Computed values

When Bi on the Mo site in a sheet of ordered W0.5Mo0.5Te2 (1 in 6) is calculated with PBE, the vacuum work function is 4.6 eV.
When a sheet of C (R-3m) (4 layers) is calculated with vdW-DF-C09, the vacuum work function is 4.6 eV. Experiment gives C (epitaxial graphene on buffer layer, P63/mmc) a work function of 4.28 eV (monolayer, XPEEM photoemission threshold).
We ran PBE on the (001) face of rock-salt HfN (Fm-3m) (9.1 Å film) and found that its vacuum work function is 2.3 eV. When HfN (Fm-3m) is measured, the work function is 3.7 eV.
When the (111) face of bcc K (10.5 Å film) is calculated with PBE, the vacuum work function is 2.3 eV. Experimentally, K (A2 (bcc), Im-3m) has a work function of 2.25 eV (photoelectric).
We ran PW91 on the (111) surface of alpha′-Ag3In (Pm-3m) (14.7 Å film) and found that its vacuum work function is 4.4 eV.
We ran PBEsol on the (100) surface of AgAl5 (C2/m) (21.2 Å film) and found that its vacuum work function is 4.1 eV.
When a (001)-oriented slab of Ni3In2Sb2 (about 10 Å thick (on the ordered crystal's own axes), with Pd for the outermost Ni) is calculated with PBE, the vacuum work function is 4.5 eV.
We ran PBE on the (11-20) face of rhombohedral Bi (13.7 Å film) and found that its vacuum work function is 4.0 eV. As measured, Bi (R-3m) has a work function of 4.22 eV (relatively uncertain value, photoemission).